First-principles data

HSEsol predicts that orthorhombic TmAu3 in Pmmn has an a of 4.918 Å, a unit-cell edge length b of 6.014 Å and a unit-cell edge length c of 5.028 Å. Experiment gives it a = 5.068, b = 6.03, c = 4.93 Å (diffraction, on the paper's own axes).

r²SCAN predicts that CaC2-type BaO2 has an a of 3.810 Å and a unit-cell edge length c of 6.858 Å. Experimentally, it has a = 5.351 Å (tetragonal).

revPBE+D3 predicts that cubic GdPd3 in Pm-3m has an a of 4.059 Å. Measurements on GdPd3 (Pm-3m) find a = 4.08 Å (diffraction).

LAK predicts that α-Cd3P2 in P42/nmc has an a of 8.941 Å and a unit-cell edge length c of 12.553 Å. In the lab, it shows a = 8.77, c = 12.3 Å (D5_9 type).

DFT-LDA gives tetragonal Ba2Cu3O4Cl2 in I4/mmm an a of 5.409 Å and a unit-cell edge length c of 13.609 Å. When it is measured, a = 5.517, c = 13.808 Å (diffraction).

BLYP gives α-Ta2C in P-3m1 an a of 3.158 Å and a unit-cell edge length c of 4.998 Å. Measurements on it find a = 3.1, c = 4.94 Å (CdI2 type (C6)).

PBE+U gives GdFeO3 perovskite an a of 5.671 Å, a unit-cell edge length b of 7.757 Å and a unit-cell edge length c of 5.385 Å. Experimentally, GdFeO3 (Pnma) has a = 5.608, b = 7.668, c = 5.349 Å (powder XRD, on the paper's own axes).

SCAN predicts that cubic Mn3Al2Si3O12 in Ia-3d has an a of 11.587 Å. Measurements on it find a = 11.621 Å (garnet, 298 K, X-ray diffraction).